With evGW@r2SCAN, we obtain for BaZnCO$_{3}$F$_{2}$ [P6$_{3}$/m, hexagonal] a calculated largest E$_{g}$ near the Fermi energy of 8.905 eV and a calculated energy gap between occupied and unoccupied states of 8.905 eV. Calculations on indium incorporated on the aluminum sublattice in ordered Ga$_{0.75}$Al$_{0.25}$P [C222$_{1}$, orthorhombic] (1 in every 8 substituted) with DFT-r2SCAN yield a substitution energy of 0.9 eV. Calculations on FeCoNi$_{3}$ [Cm, monoclinic] with DFT-r2SCAN yield a ν (Hill average) of 0.302, a polycrystalline P-wave velocity of 6.137 km s⁻¹, a v$_{t}$ (polycrystal) of 3.266 km s⁻¹ and a Debye temperature from elastic constants of 491.0 K. Calculations on CrIr$_{3}$ [P6$_{3}$/mmc, hexagonal] with PBEsol+SOC yield a D(E) averaged from about 0.2 eV below to about 0.2 eV above E$_{F}$ of 0.811 states/eV per atom, a largest local spin magnetic moment μ$_{spin}$ of 0.934 μB and a highest atom-resolved orbital moment m$_{L}$ in absolute value of 0.061 μB. With DFT-HSE06, we obtain for Pd2CuAl [Pmmm] a D(E) averaged from about 0.4 eV below to about 0.4 eV above E$_{F}$ of 0.230 states/eV per atom. With DFT (LDA), we obtain for the (11$\bar{2}$0) ordered Cd$_{0.25}$Hg$_{0.75}$Te surface [R3m, rhombohedral] (6.9 Å thick film) (remark: doubtful: it includes the strain energy of another functional's geometry) a surface formation energy of 0.4 J/m^2. With DFT-r2SCAN, we obtain for a neutral vacancy on the zinc sublattice (next to 3 Zn) in Y$_{2}$PtZn$_{3}$ [Pmm2, orthorhombic] (24-atom supercell, referenced to the pure elements) an E$_{form}$ of 1.5 eV. Calculations on chlorine incorporated on the sulfur sublattice (site 6 of 6) in MgPb$_{3}$Sn$_{2}$S$_{6}$ [P3m1, trigonal] (1 in every 18 substituted) with r2SCAN+rVV10 (remark: doubtful: the moment doesn't fit the electron count, so bands are partly filled on this k-mesh) yield a total spin magnetic moment of the cell of 0.625 μB and a largest local spin magnetic moment μ$_{spin}$ of 0.029 μB. With DFT-PBEsol, we obtain for NbW$_{2}$Mo$_{8}$ [C2/m, monoclinic] a Debye temperature from elastic constants of 441.7 K. With PBEsol+U, we obtain for tetragonal SrTiO$_{3}$ [I4/mcm, tetragonal] a calculated largest E$_{g}$ near the Fermi energy of 2.248 eV and a calculated energy gap between occupied and unoccupied states of 2.248 eV. In experiments on it, the band gap is 3.22 eV (perovskite, single crystal, 8 K, photoluminescence). With r2SCAN+SOC, we obtain for La$_{2}$Pd$_{2}$ZnSn [Pmc2$_{1}$, orthorhombic] a D(E) averaged from about 0.4 eV below to about 0.4 eV above E$_{F}$ of 0.587 states/eV per atom. Calculations on the (001) Ti$_{4}$VN$_{4}$ surface [I4/m, tetragonal] (8.4 Å thick film) with DFT-PBEsol yield a surface formation energy of 1.7 J/m^2.